Computed values

* cubic CeO₂, -1% biaxial strain in the (001) plane: DFT (PBEsol) (remark: doubtful: the differences between the cells may be largely numerical noise or rounding) static k value 27.9; vs experiment: unstrained CeO2 (Fm-3m): static permittivity = 21
* CsLuC₂O₆ (space group C2/c), at 10 GPa: DFT (PBEsol) static k value 7.7
* GaAl₅P₃As₃ (space group P3m1), -1% biaxial strain in the (0001) plane: DFT (PBEsol) static k value 11.4
* 3C-SiC (space group F-43m), +1% biaxial strain in the (111) plane: DFT (PBE) static k value 10.5; vs experiment: unstrained SiC (3C, F-43m): static permittivity = 10
* calcite-type ZnCO₃: r2SCAN meta-GGA static k value 9.7; vs experiment: static permittivity = 9.5 (smithsonite)
* In₃Al₂BN₆ (space group P31m), +1% uniaxial strain along [0001], other dimensions held: DFT (PBE) (remark: doubtful) static k value 14.3
* cubic NaAsF₆, on the lattice of NaPF6: DFT (PBEsol) static k value 3.1
* β-cristobalite SiO2 (space group I-42d), at 2.5 GPa: DFT (PBE) static k value 4.0; vs experiment: SiO2 (amorphous, quartz glass) at ambient pressure: static permittivity = 3.8
* Al₂SeS (space group P3̄m1): PBE+D3(BJ) static k value 8.3
* ScGaN₂ (space group P3m1): DFT (PBEsol) static k value 12.4
* HfPtSi (space group F-43m), +2% biaxial strain in the (110) plane: DFT (PBE) static k value 20.1
* MgB₂SnO₆ (space group R3̄): DFT (PBE) static k value 8.8
* wurtzite CdS: DFT (PBEsol) (remark: doubtful) static k value 9.6; vs experiment: static permittivity = 9.1
* Al₆P₅N (space group P31m), -1.2% biaxial strain in the (0001) plane: DFT (PBEsol) static k value 11.3
* Cs₂ClBr (space group P4/mmm): DFT (PBEsol) static k value 9.1
* AlN, on the lattice of GaN: DFT (PBE) static k value 10.0; vs experiment: unstrained AlN (P63mc): static permittivity = 8.7 (ceramic, at 1 MHz)
* K₄ZnPAs (space group R3m): DFT (PBE) (remark: doubtful) static k value 8.9
* ZnO (space group F4̄3m): DFT (PBE) (remark: doubtful) static k value 11.6; vs experiment: ZnO (P63mc): static permittivity = 8.75
* Pd₃P₂S₈ (space group P3̄m1), -3% uniaxial strain along [1-100]: PBE+D3(BJ) static k value 8.3
* spinel Y2CdS4 (space group Fd-3m), at 1 GPa: r2SCAN meta-GGA static k value 12.7
* Cu3TeS3Cl (space group R3m), +1% biaxial strain in the (0001) plane: DFT (PBEsol) (remark: doubtful) static k value 13.6
* cubic AlP: DFT (PBE) static k value 10.3; vs experiment: static permittivity = 9.8 (compilation)
* ThGeO₄ (space group I4₁/amd), -2% uniaxial strain along [100]: DFT (PBEsol) static k value 14.1
* tetragonal PbTiO₃, -1% biaxial strain in the (001) plane: DFT (PBEsol) (remark: doubtful) static k value 50.7; vs experiment: unstrained PbTiO3 (P4mm): static permittivity = 200 (ceramic, approximate)
* KCNTe (space group Pbcm): DFT (PBEsol) static k value 7.6
* Ga₃AlN₄ (space group P3m1), -2.25% uniaxial strain along [0001]: DFT (PBE) static k value 10.1
* LiAsF6 (space group R-3), +2.25% shear strain between [11-20] and [1-100]: DFT (PBEsol) static k value 5.7
* CdAs₂O₆ (space group P3̄1m), +3% biaxial strain in the (0001) plane, other dimensions held: DFT (PBEsol) static k value 13.3
* Li₂ClBr (space group P3m1), +2% biaxial strain in the (0001) plane: revPBE+D3(BJ) static k value 4.7
* antifluorite K2O (space group Fm-3m), +1.6% uniaxial strain along [111]: DFT (PBEsol) static k value 8.8; vs experiment: unstrained K2O (Fm-3m): static permittivity = 16 (at 450 MHz)
* rock-salt LiCl, +1% biaxial strain in the (110) plane: DFT (PBEsol) static k value 12.1; vs experiment: unstrained LiCl (Fm-3m): static permittivity = 11.95
* cristobalite-type BAsO4 (space group I-4), +3% biaxial strain in the (110) plane: DFT (PBEsol) static k value 5.8